Calculated properties

formula	symmetry	system	method	result	expt.
Al8PAs3Sb4	R3m	-	DFT-HSE06	computed minimum vertical band gap 1.090 eV	-
Si<sub>3</sub>Ge<sub>2</sub>Sn	P3m1	under uniaxial strain of -1.6% in the [0001] direction	DFT-HSE06	computed minimum vertical band gap 0.552 eV; E<sub>strained</sub> − E<sub>unstrained</sub> 2.979 meV per atom; uniaxial stress (tension positive) -2.625 GPa	-
MgHg2TeSSe	P2_1, no. 4	-	DFT-HSE06	computed minimum vertical band gap 1.283 eV	-
Sr3Al2As4	C2/c	at 1.5 GPa	HSEsol	computed minimum vertical band gap 1.696 eV	-
Cd<sub>3</sub>ZnSeTe<sub>3</sub>	R3m	(10-10) in-plane biaxial strain of -2.25%, no out-of-plane cell relaxation	DFT-HSE06	computed minimum vertical band gap 1.339 eV; E<sub>strained</sub> − E<sub>unstrained</sub> 10.78 meV per atom; direction-averaged in-plane stress σ<sub>ip</sub> (positive for tension) -2.507 GPa	-
LuCuSe<sub>2</sub>	R-3m	-	DFT (LDA)	computed minimum vertical band gap 2.005 eV	-
Mg3ZnSTe3	R3m	-	DFT-HSE06	computed minimum vertical band gap 2.468 eV; arithmetic mean of the Voigt and Reuss shear moduli 16.91 GPa; aggregate Young's modulus Y (VRH) 44.94 GPa; C11 71.64 GPa; C12 34.90 GPa; C13 27.19 GPa	-
AuGeTaO<sub>5</sub>	C2/c	same cell size and shape as AgGeTaO<sub>5</sub>	DFT-HSE06	computed minimum vertical band gap 2.622 eV	-
RbKSeS	P3m1	-	PBE0	computed minimum vertical band gap 3.122 eV	-
silver aluminum selenide	P3m1	same cell size and shape as AgAlS<sub>2</sub>	HSE03	computed minimum vertical band gap 2.338 eV	unstrained AgAlSe2 (chalcopyrite, I-42d): band gap 2.55 eV
In3GaP3As	Amm2	+2% biaxial strain in the (001) plane	rev-vdW-DF2	computed minimum vertical band gap 0.152 eV	-
1T-tin diselenide	-	under uniaxial strain of +0.75% in the [1-100] direction	HSE12	computed minimum vertical band gap 2.114 eV	unstrained SnSe2 (CdI2 type, P-3m1): smallest direct gap 1.97 eV (single crystal, 77 K, allowed direct transitions, optical absorption edge)
ScNbO4	I41/a	-	mBEEF	computed minimum vertical band gap 4.050 eV	ScNbO4 (monoclinic wolframite-type, P2/c): band gap 4.8 eV (powder, UV-vis diffuse reflectance)
Ba<sub>2</sub>TcH<sub>7</sub>	Cm	applied [001]–[010] shear of +2.25%	vdW-DF3-opt2	computed minimum vertical band gap 1.653 eV	-
Mg<sub>2</sub>AlBiO<sub>6</sub>	R3	-	DFT-HSE06	computed minimum vertical band gap 3.310 eV	-
GaAlAsSb	R3m	-	N12-SX	computed minimum vertical band gap 0.223 eV	-